1. Cd1 F6 Ni1 Rb2 (No. 225), Cu_i^× center, simulation box of 30 atoms: DFT (PBEsol) (remark: not the ground state) computed maximum gap around the Fermi energy 0.594 eV, computed highest occupied to lowest unoccupied eigenvalue gap 0.000 eV
2. delafossite ScCuO2 (No. 166): rev-vdW-DF2 computed maximum gap around the Fermi energy 2.271 eV, computed highest occupied to lowest unoccupied eigenvalue gap 2.271 eV [measured: optical gap = 3.88 eV (3-layer polytype, powder, UV-vis absorption spectra)]
3. wurtzite-derived Mg2PN3, Co_P center, doped with 25% cobalt: r2SCAN+rVV10 computed maximum gap around the Fermi energy 2.458 eV, computed highest occupied to lowest unoccupied eigenvalue gap 0.875 eV [measured: undoped Mg2PN3 (Cmc21): optical gap = 5.0 eV (at an unstated temperature, by diffuse reflectance spectroscopy)]
4. Cs2Li3Br5 (C2/m), Se substituting for Br (4-fold site), 1 in 15: HSE06 hybrid DFT computed maximum gap around the Fermi energy 2.625 eV, computed highest occupied to lowest unoccupied eigenvalue gap 1.968 eV, total spin magnetic moment of the cell 1 μ_B, largest on-site spin moment 0.532 μ_B